{"compound": "α-quartz GeO2", "space_group": "P3221", "system": "(0001) surface, 9.4 Å film", "method": "HSE06@PBE", "CBM depth below vacuum [eV]": 4.59}
{"compound": "NiPtCo", "space_group": "P4/nmm", "system": "(100) surface plane, film 6.6 angstroms in thickness", "method": "PBEsol", "electron work function [eV]": 4.76}
{"compound": "ScAuGe", "space_group": "P63mc", "system": "(11-20) surface, 8.6 Å film", "method": "rev-vdW-DF2", "remark": "doubtful: it includes the strain energy of another functional's geometry", "surface energy per unit area [J/m^2]": 1.48}
{"compound": "ordered Sn0.25Si0.75", "space_group": "P-4m2", "system": "neutral Si vacancy (V_Si) (next to 2 Si and 2 Sn), supercell size: 32 atoms, chemical potential limit: Si-rich", "method": "PET-OMat-S (machine-learned potential)", "energy of formation [eV]": 1.97}
{"compound": "In2Si2O7", "space_group": "C2/m", "method": "PBEsol", "a-axis lattice constant [Å]": 6.634, "cell parameter along the b axis [Å]": 8.658, "unit cell dimension c [Å]": 4.731, "calculated density [g/cm^3]": 4.982, "avg. NN distance rNN [Å]": 1.724, "average nearest-neighbor distance around In (CN = 6) [Å]": 2.175, "experiment": "a = 6.626, b = 8.604, c = 4.707 Å (single crystal, 300 K, single-crystal X-ray diffraction, on the paper's own axes), density = 5112 kg/m³"}
{"compound": "zinc-blende AlP", "space_group": "F-43m", "system": "(110) surface, 13.5 Å film", "method": "HSE03", "calculated band gap [eV]": 1.61, "experiment": "bulk AlP (F-43m): band gap = 2.5 eV (300 K)"}
{"compound": "FeCo", "space_group": "Pm-3m", "system": "(110) surface plane, film 15.4 angstroms in thickness", "method": "PBEsol", "remark": "doubtful: the cells may differ in a second way, such as a distortion that only some of them made, so their differences needn't come from the stated change", "surface energy per unit area [J/m^2]": 0.87}
{"compound": "Sn3TiS8", "space_group": "R-3m", "system": "neutral H in an interstitial position (H_i), supercell of 24 atoms", "method": "PBE", "largest displacement of a host atom [Å]": 0.261}
{"compound": "ordered CdS0.5Se0.5", "space_group": "Pmn21", "system": "(100) surface plane, film 4.2 angstroms in thickness", "method": "HSE06@PBE", "CBM depth below vacuum [eV]": 3.41}
{"compound": "WTe2", "system": "Nb dopant on a W site (Nb_W) in a sheet, sublattice concentration 1/12", "method": "LDA", "electron work function [eV]": 5.09}
{"compound": "In3GaAl2P6", "space_group": "P-4m2", "system": "neutral Al interstitial, 24-atom cell, from the pure elements", "method": "r2SCAN+D3(BJ)", "remark": "doubtful: it includes the strain energy of another functional's geometry", "energy of formation [eV]": 3.40}
{"compound": "GaS", "space_group": "R-3m", "method": "LDA", "remark": "doubtful: it includes the strain energy of another functional's geometry", "ΔEf [eV per atom]": -0.74, "experiment": "GaS (P63/mmc): formation enthalpy = -210 kJ/mol (298 K)"}
{"compound": "CoNi2B3", "space_group": "Amm2", "system": "neutral B vacancy (site 1 of 4), 36-atom cell", "method": "PBE", "largest displacement of a host atom [Å]": 0.097}
{"compound": "VTiW2O8", "space_group": "Immm", "method": "HSE06+D3(BJ)-ATM", "remark": "not the ground state", "maximum spin magnetic moment on a single atom [μB]": 1.511}
{"compound": "GeSi5C5Sn", "space_group": "R3", "system": "P substituting for Si (site 2 of 3), 1 in 10", "method": "LDA", "remark": "doubtful", "total spin moment per cell [μB]": 0.000, "maximum spin magnetic moment on a single atom [μB]": 0.000}
{"compound": "Fe2SeTe", "space_group": "P-6m2", "system": "(11-20) surface, 5.8 Å film", "method": "PW91", "magnetic moment [μB/atom]": 0.94}
{"compound": "rhombohedral graphite (C)", "space_group": "R-3m", "system": "neutral C vacancy, under -0.75% of biaxial strain in the (0001) plane, 32-atom cell, from the pure elements", "method": "vdW-DF", "remark": "doubtful: it includes the strain energy of another functional's geometry", "energy of formation [eV]": 7.55, "experiment": "C (graphite, P63/mmc): vacancy formation energy = 7 eV"}
{"compound": "1T-HfSe2", "space_group": "P-3m1", "system": "two-dimensional structure, thickness of 5 layers", "method": "PBE+D3(BJ)", "ionisation energy [eV]": 5.43}
{"compound": "ZrHfSe2Te2", "space_group": "P2/m", "method": "PBE+D3(BJ)", "near-Fermi-level density of states (DOS, window half-width ≈ 0.4 eV) [states/eV per atom]": 0.244}
{"compound": "Ru2ZrHfSb2", "space_group": "R3m", "system": "(11-20) surface plane, film 8.8 angstroms in thickness", "method": "PBEsol", "avg. NN distance rNN [Å]": 2.597, "separation of the film's two opposite outermost atomic planes [Å]": 6.928, "shortest interatomic distance d_min [Å]": 2.552}
{"compound": "ordered Hf0.5Zr0.5N", "space_group": "Pmmn", "system": "(001) surface plane, film 11.0 angstroms in thickness", "method": "r²SCAN", "remark": "doubtful: it includes the strain energy of another functional's geometry", "surface energy per unit area [J/m^2]": 2.17}
{"compound": "epsilon-FeSi", "space_group": "P213", "system": "Mn dopant on a Fe site (Mn_Fe), doped with 25% manganese", "method": "PBEsol", "total spin moment per cell [μB]": 1, "maximum spin magnetic moment on a single atom [μB]": 0.576}
{"compound": "Cd2RbCsBr6", "space_group": "Fm-3m", "method": "rSCAN", "electron band mass [m_e]": 0.17}
{"compound": "ordered CdSe0.2Te0.8", "space_group": "Cm", "method": "PBEsol", "electron band mass [m_e]": 0.05}
{"compound": "ZnCa2N2", "space_group": "I4/mmm", "method": "optB88-vdW", "hole eff. mass (directional harmonic avg.) [m_e]": 0.777}
{"compound": "MnP-type NiSi", "space_group": "Pnma", "system": "(001) surface, 5.5 Å film", "method": "PBEsol", "avg. NN distance rNN [Å]": 2.222, "separation of the film's two opposite outermost atomic planes [Å]": 3.862, "shortest interatomic distance d_min [Å]": 2.198}
{"compound": "SnNiO2Cl2", "space_group": "Pmm2", "method": "LDA", "remark": "without LO-TO splitting", "highest optical phonon frequency at Γ [1/cm]": 690}
{"compound": "HgCdSSe", "space_group": "P3m1", "method": "PBE", "remark": "doubtful", "second-order elastic constant C44 [GPa]": 12.29, "ν (Hill average)": 0.363, "longitudinal sound speed in the polycrystalline material [km/s]": 3.260, "transverse acoustic velocity vT in polycrystalline form [km/s]": 1.513, "θD from the mean sound velocity [K]": 166.2}
{"compound": "rock-salt TiN", "system": "(001) surface plane, film 4.2 angstroms in thickness", "method": "LDA", "near-Fermi-level density of states (DOS, window half-width ≈ 0.2 eV) [states/eV per atom]": 0.524}
{"compound": "trigonal Te", "system": "substitutional Bi atom (Bi_Te), sublattice concentration 1/27", "method": "PBE", "remark": "doubtful: it includes the strain energy of another functional's geometry", "substitutional energy [eV]": -0.13}
{"compound": "SnIn3", "space_group": "I4/mmm", "method": "r²SCAN", "near-Fermi-level density of states (DOS, window half-width ≈ 0.4 eV) [states/eV per atom]": 0.447}
{"compound": "Al2FeO4", "space_group": "Fd-3m", "system": "neutral Li in an interstitial position (Li_i), pure-element reservoirs, 28-atom supercell", "method": "PBEsol", "energy of formation [eV]": 1.04}